{"formula": "CaLaN4", "sg": "C2", "xc": "r2SCAN", "B0 [GPa]": 83}
{"formula": "Li5Ni3N3", "sg": "P-62m", "xc": "r2SCAN", "B0 [GPa]": 83}
{"formula": "V5P2N", "sg": "Pbam", "xc": "r2SCAN", "B0 [GPa]": 235}
{"formula": "GeS2", "sg": "I-42d", "xc": "r2SCAN", "B0 [GPa]": 24, "experiment": "GeS2 (amorphous): bulk modulus = 13.5 GPa"}
{"formula": "RbCuBr2", "sg": "C2/c", "xc": "r²SCAN+rVV10", "B0 [GPa]": 20}
{"formula": "Cu3Au13", "sg": "Amm2", "xc": "r2SCAN", "B0 [GPa]": 153}
{"formula": "SrLa3Te4", "sg": "Cmmm", "xc": "r²SCAN+rVV10", "B0 [GPa]": 54}
{"formula": "kagome metal CsTi3Bi5", "xc": "r2SCAN", "B0 [GPa]": 26}
{"formula": "La4Al3O10", "sg": "I4/mmm", "xc": "PBEsol", "B0 [GPa]": 193}
{"formula": "CuIn5S8", "sg": "P-42m", "xc": "r2SCAN", "B0 [GPa]": 36}
{"formula": "LiOH", "sg": "P4/nmm", "xc": "r2SCAN", "B0 [GPa]": 22, "experiment": "bulk modulus = 11.4 GPa (neutron powder diffraction)"}
{"formula": "MnFeSi2", "sg": "P21", "xc": "r2SCAN", "B0 [GPa]": 192}
{"formula": "SrCu3O4", "sg": "Cmmm", "xc": "r²SCAN+U", "B0 [GPa]": 99}
{"formula": "LiSr4In3", "sg": "R-3m", "xc": "r²SCAN+rVV10", "B0 [GPa]": 27}
{"formula": "Li2NiTi4O4(PO4)4", "sg": "P-1", "xc": "r²SCAN+U", "B0 [GPa]": 115}
{"formula": "antiperovskite La3SnC", "xc": "r²SCAN+rVV10", "B0 [GPa]": 67}
{"formula": "ScNiAl2", "sg": "Cmcm", "xc": "r2SCAN", "B0 [GPa]": 114}
{"formula": "Ag3GeO4", "sg": "P-43n", "xc": "r2SCAN", "B0 [GPa]": 103}
{"formula": "SrHfTeO6", "sg": "P312", "xc": "r2SCAN", "B0 [GPa]": 97}
{"formula": "ordered FeAs0.5P0.5", "sg": "Pmc21", "xc": "r2SCAN", "B0 [GPa]": 120}
{"formula": "WFe2 Laves phase", "xc": "r2SCAN", "B0 [GPa]": 228}
{"formula": "Dy2Co5B4", "sg": "Fmmm", "xc": "r2SCAN", "B0 [GPa]": 196}
{"formula": "Ni7As", "sg": "Fm-3m", "xc": "r2SCAN", "B0 [GPa]": 206}
{"formula": "Ni2V2O7", "sg": "P21/c", "xc": "r²SCAN+U", "B0 [GPa]": 116}
{"formula": "BaRhP", "sg": "P213", "xc": "r2SCAN", "B0 [GPa]": 88}
{"formula": "Ca3ScPd4", "sg": "P4/mmm", "xc": "r2SCAN", "B0 [GPa]": 70}
{"formula": "Sr2CaWO6", "sg": "P21/c", "xc": "r²SCAN+rVV10", "B0 [GPa]": 132}
{"formula": "ZrMnPt6", "sg": "Fm-3m", "xc": "r2SCAN", "B0 [GPa]": 229}
{"formula": "half-Heusler YNiBi", "sg": "F-43m", "xc": "r2SCAN", "B0 [GPa]": 88}
{"formula": "K2Zn3SiAs4", "sg": "Ibam", "xc": "r2SCAN", "B0 [GPa]": 33}
{"formula": "Sc2CO", "sg": "R-3m", "xc": "r2SCAN", "B0 [GPa]": 173}
{"formula": "Sr2CdAs2", "sg": "Cmc21", "xc": "r2SCAN", "B0 [GPa]": 43}